| Compound | Symmetry | Theory | Remark | Result | experiment |
|---|---|---|---|---|---|
| IrPd2NiGe2 | P4/nmm | PET-OMat-S (machine-learned potential) | - | Hill shear modulus 31.85 GPa; aggregate Young's modulus Y (VRH) 89.59 GPa; C11 188.6 GPa; C12 133.4 GPa; C13 138.9 GPa; C33 252.7 GPa | - |
| zinc blende GaSb | - | PBE+D3 | doubtful | Hill shear modulus 28.12 GPa; aggregate Young's modulus Y (VRH) 71.16 GPa; C11 77.17 GPa; C12 37.21 GPa; C44 35.36 GPa; Poisson's ratio (Hill) 0.265 | shear modulus = 35.4 GPa (zincblende, isotropic polycrystal average), Young's modulus = 85 GPa (polycrystal, 298 K), C11 = 88.4 GPa (cubic, single crystal), C12 = 40.4 GPa (single crystal, 298 K, adiabatic), C44 = 43 GPa, Poisson's ratio = 0.31 (zincblende) |
| BiSb3Se2Te4 | Cm | PET-OMat-S+D3(BJ) (machine-learned potential) | - | Hill shear modulus 16.22 GPa; aggregate Young's modulus Y (VRH) 40.51 GPa | - |
| Ga4Sb3P | P-43m | DFT-PBE | - | Hill shear modulus 31.87 GPa; aggregate Young's modulus Y (VRH) 78.88 GPa; energy relative to the composition-weighted average of GaSb and GaP in their F-43m forms 50.22 meV atom⁻¹; Poisson's ratio (Hill) 0.237; calculated Vickers hardness (empirical relation) 4.813 GPa; longitudinal wave speed cL in a polycrystal 4.263 km/s | - |
| PdNiGe2 | Pmn21 | PET-OMat-S (machine-learned potential) | - | Hill shear modulus 43.22 GPa; aggregate Young's modulus Y (VRH) 116.0 GPa; Poisson's ratio (Hill) 0.341; longitudinal wave speed cL in a polycrystal 4.605 km/s; transverse sound velocity vt of the polycrystalline aggregate 2.260 km/s; θD^el 304.8 K | - |
| CuAu-ordered Ga2AsP | - | revPBE | - | Hill shear modulus 43.50 GPa; aggregate Young's modulus Y (VRH) 107.2 GPa; Poisson's ratio (Hill) 0.232; longitudinal wave speed cL in a polycrystal 5.307 km/s; transverse sound velocity vt of the polycrystalline aggregate 3.135 km/s; θD^el 363.6 K | - |
| zinc blende CdSe | F-43m | WC | - | Hill shear modulus 14.66 GPa; aggregate Young's modulus Y (VRH) 40.37 GPa; C11 66.00 GPa; C12 48.64 GPa; C44 20.84 GPa; Poisson's ratio (Hill) 0.376 | CdSe (F-43m): Young's modulus = 53 GPa (film, on GaSb (211)B substrate, nanoindentation); CdSe (P63mc): shear modulus = 15 GPa (polycrystal, 298 K), Poisson's ratio = 0.37 |
| Nb2Co2NiPtSi4 | C222 | MACE-MPA-0 (machine-learned potential) | - | Hill shear modulus 85.71 GPa; aggregate Young's modulus Y (VRH) 229.1 GPa; highest Γ-point phonon frequency of the simulation cell 507.6 1/cm; energy relative to the composition-weighted average of NbCoNiSi2 and NbCoPtSi2 in their I-4m2 forms -3.010 meV atom⁻¹ | - |
| Ga2AsSb | Pmc21 | DFT-r2SCAN | - | Hill shear modulus 39.70 GPa; aggregate Young's modulus Y (VRH) 97.99 GPa; Poisson's ratio (Hill) 0.234; calculated Vickers hardness (empirical relation) 5.994 GPa; longitudinal wave speed cL in a polycrystal 4.587 km/s; transverse sound velocity vt of the polycrystalline aggregate 2.703 km/s | - |
| B2NP | R3m | PET-OMat-S (machine-learned potential) | - | Hill shear modulus 186.4 GPa; aggregate Young's modulus Y (VRH) 434.3 GPa; C11 431.1 GPa; C12 83.29 GPa; C13 87.01 GPa; C33 587.5 GPa | - |
| In4GaP5 | Imm2 | DFT-PBEsol | - | Hill shear modulus 35.35 GPa; aggregate Young's modulus Y (VRH) 90.67 GPa; Poisson's ratio (Hill) 0.282; calculated Vickers hardness (empirical relation) 5.339 GPa | - |
| Cu | Fm-3m | MACE-MPA-0 (machine-learned potential) | - | Hill shear modulus 45.75 GPa; aggregate Young's modulus Y (VRH) 122.9 GPa; C11 157.6 GPa; C12 117.4 GPa; C44 78.57 GPa; Poisson's ratio (Hill) 0.343 | shear modulus = 46 GPa (fcc), Young's modulus = 120 GPa (293 K, soft), C11 = 176.2 GPa (0 K, adiabatic), C12 = 121.4 GPa (A1, single crystal, 298 K, adiabatic), C44 = 75.3 GPa (fcc), Poisson's ratio = 0.35 (298 K) |
| Ag3Cu3Sn2 | Pm | MACE-MPA-0 (machine-learned potential) | - | Hill shear modulus 16.17 GPa; aggregate Young's modulus Y (VRH) 45.15 GPa; Poisson's ratio (Hill) 0.396 | - |
| Al4As3P | P-43m | PET-MAD-S 1.6+D3(BJ) (machine-learned potential) | - | Hill shear modulus 41.96 GPa; aggregate Young's modulus Y (VRH) 105.5 GPa; highest Γ-point phonon frequency of the simulation cell 400.8 1/cm; energy relative to the composition-weighted average of AlAs and AlP in their F-43m forms 5.062 meV atom⁻¹; Poisson's ratio (Hill) 0.257; calculated Vickers hardness (empirical relation) 6.336 GPa | - |
| ZrGeSi4N8 | C2/m | DFT-PBEsol | - | Hill shear modulus 171.2 GPa; aggregate Young's modulus Y (VRH) 418.6 GPa; highest Γ-point phonon frequency of the simulation cell 906.9 1/cm | - |
| zinc blende ZnTe | - | DFT (LDA) | - | Hill shear modulus 26.24 GPa; aggregate Young's modulus Y (VRH) 68.01 GPa; C11 78.17 GPa; C12 44.23 GPa; C44 35.14 GPa; Poisson's ratio (Hill) 0.296 | shear modulus = 23.4 GPa, Young's modulus = 61 GPa (literature aggregate value), C11 = 71.3 GPa (cubic), C12 = 40.78 GPa (cubic, single crystal, 298 K, constant E), C44 = 31.3 GPa (298 K), Poisson's ratio = 0.3 (isotropic average of measured elastic constants) |
| In4AlPAs4 | Imm2 | PET-OMat-S (machine-learned potential) | - | Hill shear modulus 28.76 GPa; aggregate Young's modulus Y (VRH) 73.12 GPa; highest Γ-point phonon frequency of the simulation cell 349.7 1/cm; Poisson's ratio (Hill) 0.271; calculated Vickers hardness (empirical relation) 4.343 GPa; longitudinal wave speed cL in a polycrystal 4.316 km/s | - |
| CoNiAl2 | P21 | MACE-MPA-0 (machine-learned potential) | - | Hill shear modulus 82.55 GPa; aggregate Young's modulus Y (VRH) 210.5 GPa; Poisson's ratio (Hill) 0.275; longitudinal wave speed cL in a polycrystal 6.735 km/s; transverse sound velocity vt of the polycrystalline aggregate 3.751 km/s; θD^el 541.1 K | - |
| CdZn3O4 | Amm2 | DFT-PBEsol | - | Hill shear modulus 26.64 GPa; aggregate Young's modulus Y (VRH) 74.37 GPa; Poisson's ratio (Hill) 0.396; longitudinal wave speed cL in a polycrystal 5.182 km/s; transverse sound velocity vt of the polycrystalline aggregate 2.153 km/s; θD^el 304.9 K | - |
| WMoGeSi3 | Amm2 | DFT-PBE | - | Hill shear modulus 172.1 GPa; aggregate Young's modulus Y (VRH) 401.2 GPa | - |
| Al7InGa2As4Sb6 | Pm | PET-MAD-S 1.6 (machine-learned potential) | - | Hill shear modulus 30.80 GPa; aggregate Young's modulus Y (VRH) 78.05 GPa; highest Γ-point phonon frequency of the simulation cell 363.6 1/cm; energy relative to the composition-weighted average of In4GaAs2Sb3 and Al4GaAs2Sb3 in their Cm forms 4.238 meV atom⁻¹; Poisson's ratio (Hill) 0.267; calculated Vickers hardness (empirical relation) 4.651 GPa | - |
| Mg2CrMoO8 | Amm2 | SevenNet-l3i5 (machine-learned potential) | - | Hill shear modulus 34.41 GPa; aggregate Young's modulus Y (VRH) 85.86 GPa; highest Γ-point phonon frequency of the simulation cell 950.6 1/cm; energy relative to the composition-weighted average of MgCrO4 and MgMoO4 in their Cmcm forms 6.356 meV atom⁻¹ | - |
| AgInTe2 | I-42d | DFT-r2SCAN | - | Hill shear modulus 14.34 GPa; aggregate Young's modulus Y (VRH) 38.59 GPa; C11 53.40 GPa; C12 35.73 GPa; C13 35.88 GPa; C33 52.42 GPa | - |
| Hf2NiPtGe2 | P-4m2 | PET-OMat-S (machine-learned potential) | - | Hill shear modulus 68.71 GPa; aggregate Young's modulus Y (VRH) 177.6 GPa; C11 231.2 GPa; C12 84.15 GPa; C13 106.6 GPa; C33 228.8 GPa | - |